Simulation summary

- Rh(111) deposited on fluorite-structured PbF₂(111): r2SCAN+rVV10 spacing 2.22 Å
- CuAlS₂(101) grown on BaMg₂Bi₂(101̄1): r2SCAN+rVV10 with HSE06 band edges valence offset (film less substrate) -2.02 eV, conduction offset (film less substrate) 0.547 eV
- Ni₆InTe₂ (I4mm): DFT-r2SCAN energy of formation -0.11 eV per atom
- cubic CdS(100) with a CoPt(001) overlayer: r2SCAN+rVV10 with HSE06 band edges (remark: this method failed a lab check: a barrier's change between two metals on one substrate) electron barrier 0.807 eV, hole barrier 1.30 eV
- Pt₂Si(112)/SrZn₂As₂(101̄1) interface: r2SCAN+rVV10 (remark: this method failed a lab check: work of separation) work of separation 1.28 J/m²
- junction between In₀.₇₅Al₀.₂₅As₀.₈₇₅Sb₀.₁₂₅ and AlSb₀.₈₁₂₅As₀.₁₈₇₅ on a (001) GaSb substrate: HSE06 + spin-orbit coupling electron barrier from the first layer into the second 0.985 eV, hole barrier from the first layer into the second -0.0618 eV, calculated first layer's gap 0.517 eV, calculated second layer's gap 1.44 eV
- BaIrGa₆ (P4/mmm): DFT-r2SCAN bulk modulus 79 GPa
- PtSSe/W₀.₅Mo₀.₅Se₂ van der Waals heterostructure: HSE06 with r2SCAN's spin-orbit shift calculated lower sheet's gap 1.76 eV, calculated upper sheet's gap 2.11 eV
- brannerite-type zinc metavanadate: DFT-r2SCAN volume 11.1 Å³ per atom [experiment: ZnV2O6 (C2): volume = 11.07 Å³/atom (diffraction)]
- Al0.1875Ga0.8125N/In0.25Al0.75N on GaN(10−10): HSE06 + spin-orbit coupling electron barrier from the first layer into the second -0.0853 eV, calculated first layer's gap 3.50 eV, calculated second layer's gap 3.60 eV
- P63/mmc WSe2(0001) on P-3m1 Mg3Sb2(0001): r2SCAN+rVV10 work of separation 0.407 J/m², shortest distance across 2.88 Å, interface dipole 0.760 eV
- GaGeO₃ (P2₁/c): DFT-r2SCAN energy of formation -1.73 eV per atom
- VTc(110)/Ca₂Nb₂O₇(110) interface: r2SCAN+rVV10 (remark: this method failed a lab check: work of separation) work of separation 1.19 J/m²
- TaB₂(101̄1)/As₂SO₆(001) interface: r2SCAN+rVV10 shortest distance across 2.28 Å, interface dipole 0.695 eV
- In(101) deposited on TaN-ended ε-Fe2N-structured Ta₂N(1̄21̄1): r2SCAN+rVV10 work of separation 2.32 J/m², work of adhesion (at most twice the metal's surface energy) 1.03 J/m², contact angle 0 degrees, spacing 2.29 Å
- Al(110)/ScPt(110) interface: r2SCAN+rVV10 work of separation 2.53 J/m², shortest distance across 2.47 Å, contact potential 0.546 eV
- junction between Zn₀.₆₂₅Cd₀.₃₇₅S₀.₅₆₂₅Se₀.₄₃₇₅ and AlP₀.₃₁₂₅As₀.₆₈₇₅ on a (110) GaAs₀.₇₅P₀.₂₅ substrate: HSE06 + spin-orbit coupling hole barrier from the first layer into the second -0.589 eV, calculated first layer's gap 2.26 eV, calculated second layer's gap 2.00 eV
- BP(100) with a NiS(101̄1) overlayer: r2SCAN+rVV10 with HSE06 band edges (remark: this method failed a lab check: a barrier's change between two metals on one substrate) electron barrier 1.10 eV, hole barrier 0.855 eV
- Mo(110)/YScO₃(001) interface, coincidence cell 2: r2SCAN+rVV10 shortest distance across 2.21 Å, interface dipole 1.92 eV
- SrTe(100)/WSe₂(0001) interface: r2SCAN+rVV10 work of separation 0.310 J/m², shortest distance across 3.61 Å, interface dipole -0.0824 eV
- GeSi₇ (P4̄3m): DFT-HSE06 calculated band gap 0.96 eV
- Al(110)/La₂BiO₂(103) interface: r2SCAN+rVV10 work of separation 1.26 J/m², shortest distance across 1.81 Å, contact potential 0.711 eV
- F-43m ZnSe(110) on I41/amd ScVO4(101): r2SCAN+rVV10 with HSE06 band edges valence offset (film less substrate) 2.50 eV, conduction offset (film less substrate) 0.703 eV
- Ca₄As₂O(001) with a Ti₅Si₄(001) overlayer: r2SCAN+rVV10 with HSE06 band edges (remark: this method failed a lab check: a barrier's change between two metals on one substrate) electron barrier 0.643 eV, hole barrier 1.22 eV